scheelite yttrium niobate, -1.5% uniaxial deformation along [001] by PBEsol → V/N 12.0 Å^3/atom [experimental value: unstrained YNbO4 (C2/c): volume = 12.36 Å³/atom (diffraction)]
MoZn3Ga3 (R-3m) by r2SCAN+SOC → V/N 15.9 Å^3/atom
cubic rubidium hexafluorogermanate (Fm-3m, cubic) by LDA → V/N 15.7 Å^3/atom [experimental value: Rb2GeF6 (P63mc): volume = 16.35 Å³/atom (diffraction)]
hexagonal TiAlSi (P-62m, hexagonal) by r²SCAN → V/N 14.9 Å^3/atom
hexagonal Sr2Zn2GeSn (P-6m2, hexagonal) by MACE-MPA-0 (machine-learned potential) → V/N 26.9 Å^3/atom
orthorhombic Hf2TaVC4 (Cmmm, orthorhombic) by r²SCAN → V/N 11.3 Å^3/atom
tetragonal HfZr3O8 (I-42m, tetragonal) by r2SCAN+rVV10 → V/N 11.1 Å^3/atom
tetragonal Pd5ZnSe (P4/mmm, tetragonal) by PET-OMat-S (machine-learned potential) → V/N 16.0 Å^3/atom
tetragonal MgZr2Rh (P4mm, tetragonal), under 3 GPa pressure by r²SCAN → V/N 19.1 Å^3/atom
cubic YRhPtZn (F-43m, cubic) by PBEsol → V/N 16.6 Å^3/atom
trigonal Cr2MoVN4 (P3m1, trigonal), +0.8% biaxial strain parallel to (0001) by r2SCAN+rVV10 → V/N 8.7 Å^3/atom
tetragonal KAuSe2 (P4/mbm, tetragonal) by r²SCAN → V/N 27.9 Å^3/atom [experimental value: volume = 27.16 Å³/atom (diffraction)]
NbMo3CN3 (P3m1) by PBEsol → V/N 10.1 Å^3/atom
tetragonal Si3GeSn2 (I-4m2, tetragonal) by PBEsol → V/N 24.9 Å^3/atom
tetragonal Fe7CoN2 (I4/mmm, tetragonal) by PBEsol (remark: doubtful: two programs disagree under PBEsol) → V/N 10.0 Å^3/atom
Cd2Si2P3Bi (C2) by LDA → V/N 22.9 Å^3/atom
orthorhombic BaCaBeSb2 (Cmc2_1, orthorhombic), +1.6% biaxial strain parallel to (100) by PET-OMat-S (machine-learned potential) → V/N 31.0 Å^3/atom
tetragonal Au4Sn3 (I4/mmm, tetragonal) by PET-OMat-S (machine-learned potential) → V/N 22.3 Å^3/atom
rhombohedral Ag2ZnIn (R3m, rhombohedral) by r²SCAN → V/N 19.4 Å^3/atom
2H-WS2 (P63/mmc), +2.25% uniaxial strain along [11-20] by LDA → V/N 17.3 Å^3/atom [experimental value: unstrained WS2 (P63/mmc): volume = 17.68 Å³/atom (diffraction)]
monoclinic TiZnGa2 (C2/m, monoclinic) by PET-OMat-S (machine-learned potential) → V/N 15.4 Å^3/atom
MoSTe (C2/m) by rVV10 → V/N 22.5 Å^3/atom
ZrTiNi2Ge4 (P4mm), at 10 GPa by HSE06 → V/N 14.2 Å^3/atom
orthorhombic RbKNaTiOF5 (Imm2, orthorhombic) by SevenNet-l3i5 (machine-learned potential) → V/N 15.7 Å^3/atom